DFT results

Nb₂O₅ (space group Pmmn, no. 59) | SevenNet-l3i5 (machine-learned potential) | volume 15 Å³ per atom [experiment: Nb2O5 (C2/c): volume 11.91 Å³/atom (diffraction)]
KNiF₃ (space group I4/mcm, no. 140) | PBEsol (remark: not the ground state) | volume 13 Å³ per atom
Pb₂TiTaO₆ (space group P4/mmm, no. 123), external pressure of 12 GPa | PBE | volume 12 Å³ per atom
Cs₂AgAsI₆ (space group Fm3̄m, no. 225), external pressure of 2 GPa | PET-OMAD-S (machine-learned potential) | volume 36 Å³ per atom
ScAlO₃ (space group R3m, no. 160) | PBE | volume 11 Å³ per atom [experiment: ScAlO3 (Pnma): volume 9.30 Å³/atom (293 K, diffraction)]
LaYSc₂O₆ (space group R32, no. 155) | PBE | volume 13 Å³ per atom
KSbO₃ (space group Pm3̄m, no. 221), external pressure of 2 GPa | PBEsol | volume 12 Å³ per atom [experiment: KSbO3 (R-3) at ambient pressure: volume 15.11 Å³/atom (diffraction)]
β-CsCl | PBEsol | volume 41 Å³ per atom [experiment: volume 43.24 Å³/atom (diffraction)]
As₂S₃ (space group C2/m, no. 12) | revPBE+D3(BJ) | volume 19 Å³ per atom [experiment: As2S3 (P21/c): volume 23.38 Å³/atom (diffraction)]
YInN₂ (space group P4/mmm, no. 123), uniaxial [110] strain of -2% | PBE | volume 14 Å³ per atom
chalcopyrite AgGaSe₂ | MACE-MPA-0 (machine-learned potential) | volume 26 Å³ per atom [experiment: volume 24.42 Å³/atom (diffraction)]
W₃CrO₁₂ (space group P4, no. 75) | PET-OMat-S (machine-learned potential) | volume 14 Å³ per atom